Calculated properties

Task: estimate the DFT (r2SCAN) result for TlInCuCl$_2$Br$_2$ (I4mm).
Answer: calculated bandgap energy 0.00 eV

Q: What does hybrid DFT (HSE06) give for Bi2S3 (Pccn)?
A: The calculated bandgap energy is 2.36 eV.
When Bi2S3 (orthorhombic, Pnma) is measured, the band gap is 1.3 eV.

Q: What does hybrid DFT (HSE06) give for CSi4 (I41/amd)?
A: The calculated bandgap energy is 0.00 eV.
In the lab, Si0.8C0.2 (alloy, amorphous) shows a band gap of 2.0 eV (film, plasma-deposited from SiH4 and C2H4).

Task: estimate the MN12-SX result for potassium cadmium zinc fluoride (K$_2$CdZnF$_6$) (Fm$\bar{3}$m) (on the lattice of Rb2CdZnF6).
Answer: calculated bandgap energy 5.35 eV